First-principles data

Compound; Space group; System; Functional; Calculated band gap [eV]; observed
Ga3RhY3Si2; P-62m, no. 189; -; HSEsol; 0.00; -
Mg5ZnO6; P-3m1; at 20 GPa; r2SCAN; 5.00; -
Zn4HgS5; I-4, no. 82; (001) biaxial strain, ε∥ = +1.6%, ε⊥ = 0; HSE06; 2.43; -
RhBa; P63/mmc, no. 194; -; HSE06; 0.00; -
Y4Ba3O9; R3, no. 146; -; rSCAN; 4.22; band gap = 5.59 eV (powder, diffuse reflectance)
Rh2O3(II)-type In2O3; -; -; MS-PBEl; 1.27; In2O3 (cubic, Ia-3): band gap = 2.8 eV (direct)
ZnN2; C2/m; on the lattice of HgN2; HSE06; 0.87; -
AlFe4VSi2; R-3m, no. 166; -2.25% (10-10) biaxial strain; HSE06; 1.39; -
Pt4Ti3; I4/mmm, no. 139; -; HSE06; 0.00; -
CaGe4O9; C2, no. 5; -; HSE06; 5.18; -
Cd2Zn2SSe2Te; Cm, no. 8; -; DD-r2SCANH; 1.75; -
LaTeI; P4/nmm, no. 129; -; LC-ωPBE; 5.60; -
Zn2SiO4-III; -; +3% shear, axes [001] and [010]; HSE06; 4.65; unstrained Zn2SiO4 (willemite, R-3): band gap = 5.4 eV
ZnSe; P3m1, no. 156; constrained to the ZnS lattice; HSE06; 3.17; unstrained ZnSe (F-43m): band gap = 2.6 eV (0 K)
Ga5PAs4; I-4m2, no. 119; -; r2SCAN+D3(BJ); 1.29; GaP0.2As0.8 (alloy, F-43m): band gap = 1.65 eV (300 K, direct, electroreflectance)
PbMnAg2Te4; I-42m, no. 121; constrained to the Ag2HgPbTe4 lattice; r2SCAN; 0.00; -